Calculated properties

According to rev-vdW-DF2, Rh₅NbMg₄ (space group P4/mmm, tetragonal) has a DOS near EF (about ±0.2 eV) of 0.520 states/eV per atom.
In experiments on ZnAs2 (monoclinic, P21/c), the hole mass is 2.45 m_e. According to HSE06, ZnAs₂ (space group Pna2₁, orthorhombic) has an orientationally averaged effective hole mass (harmonic average) of 0.478 mₑ and a median optical transition energy E_med of 4.517 eV.
According to HSE06, Al₅Cu(1 1 0) (space group Pmmm, orthorhombic) (6.7 Å film) (remark: doubtful: it includes the strain energy of another functional's geometry) has a surface formation energy of 0.8 J/m².
According to HSE06, Cr₅Ba₅O₁₄ (space group P3̄m1, trigonal) (remark: not the ground state) has a ΔHf of -2.5 eV per atom.
According to r²SCAN, a substitutional Y impurity at the Sr site (Y_Sr) in Sn₃AlZn₄Sr₂ (space group P4̄m2, tetragonal) (1 in 8) has a DOS near EF (about ±0.4 eV) of 0.212 states/eV per atom.
At the r²SCAN+SOC level, a substitutional Sb impurity at the Mg site (Sb_Mg) in cubic Mg₂Ge (1 in 32) shows a ΔE_sub of 2.5 eV.
According to r²SCAN, a neutral As vacancy (V_As) in Al₂PAs (space group C2/m, monoclinic) (32-atom cell) has a DOS near EF (about ±0.4 eV) of 0.120 states/eV per atom.
At the r²SCAN level, a substitutional Sn impurity at the Ta site (Sn_Ta) in Ta₂Ti (space group I4/mmm, tetragonal) (1 in 18) shows a ΔE_sub of -1.2 eV.
According to r²SCAN, Be₂LiNaP₂(112̄0) (space group P3̄m1, trigonal) (9.1 Å film) has a calculated smallest valence-to-conduction band gap at the same k-point of 1.622 eV.
According to HSE06, a substitutional Fe impurity at the Co site (Fe_Co) in Pt₄Co (space group I4/mmm, tetragonal) (1 in 5) has a DOS near EF (about ±0.4 eV) of 0.625 states/eV per atom, a DOS spin polarization near EF of -15.18 %, a total spin magnetic moment of the cell of 17.18 μB and a highest spin magnetic moment among all atomic sites of 3.719 μB.
At the PBEsol level, Mg substituting for Al in Al (space group I4/mmm) (1 in 36) shows a ΔE_sub of 0.1 eV.
Experimentally, Al2Fe3Si3 (P-1) has a band gap of 0.18 eV (polycrystal, Arrhenius plot of resistivity). According to LAK, Al₂Fe₃Si₃ (space group P1̄, triclinic) has a calculated largest eigenvalue gap in the neighborhood of the Fermi level of 0.544 eV and a calculated electronic gap between occupied and empty levels of 0.544 eV.
At the SOGGA level, SiBi₃O₇ (space group P6₃, hexagonal) shows a DOS near EF (about ±0.4 eV) of 0.411 states/eV per atom.
At the PET-MAD-S 1.6 (machine-learned potential) level, CdPb₂S₃(1 0 0) (space group Imm2, orthorhombic) (8.4 Å film) shows a surface formation energy of 0.3 J/m².
According to HSEsol, GaAlYLa (space group I4̄m2, tetragonal) has a calculated E_gap of 0.0 eV.
At the r²SCAN level, MnFeNi5Ga (space group Amm2) (remark: doubtful) shows a ΔHf of -0.2 eV per atom.
According to r²SCAN+D3(BJ), a 2D slab of Mo₂SSeTe₂ (space group C2/m, monoclinic) (2 layers) has an energy of cleavage of 0.5 J/m².
According to PBEsol, Y₂BaO₂ (space group I4/mmm, tetragonal) has a volume per atom of 28 Å³ per atom.
At the PBEsol level, Ag₆Au₂Mn(0 0 1) (space group C2/m, monoclinic) (18.1 Å film) shows a calculated E_gap of 0.0 eV.
At the r²SCAN level, Cu₂Sb₃(101̄1) (space group R3̄c, rhombohedral) (5.6 Å film) shows a work function Φ of 4.6 eV.
At the r²SCAN level, a neutral I vacancy (V_I) (6-fold site) in AuCuCs₂I₆ (space group I4/mmm, tetragonal) (30-atom cell) shows an average outward movement of the atoms coordinating the defect site of 0.106 Å and a greatest distance moved by any host atom of 0.387 Å.
According to HISS, CdPb₅S₆(0 1 0) (space group C2/m, monoclinic) (6.2 Å film) has a calculated E_gap of 0.3 eV.
According to BEEF-vdW, a substitutional Li impurity at the Ge site (Li_Ge) in pyrochlore In₂Ge₂O₇ (1 in 8) has a total spin magnetic moment of the cell of 2.999 μB and a highest spin magnetic moment among all atomic sites of 0.275 μB.
According to r²SCAN, a neutral Co vacancy (V_Co) (next to 4 Co, 4 Cu and 4 Ru) in Cu₂Co₃Ru (space group Amm2, orthorhombic) (36-atom cell, from the pure elements) (remark: doubtful) has an energy of formation of 1.3 eV.